{"compound": "monoclinic In3GaN2Sb2", "space_group": "Pm", "system": "+1.2% [001] uniaxial strain", "method": "r²SCAN", "volume [A^3/atom]": 21.4}
{"compound": "C7H7ClO4", "space_group": "P-1", "measured": "volume = 10.36 Å³/atom (120 K, diffraction)", "method": "SevenNet-0+D3(BJ) (machine-learned potential)", "volume [A^3/atom]": 10.5}
{"compound": "rhombohedral Fe4Ti3Mg", "space_group": "R-3m", "method": "GGA-PBEsol", "volume [A^3/atom]": 12.5}
{"compound": "cubic ZnNiCoTi", "space_group": "F-43m", "method": "r²SCAN", "volume [A^3/atom]": 12.1}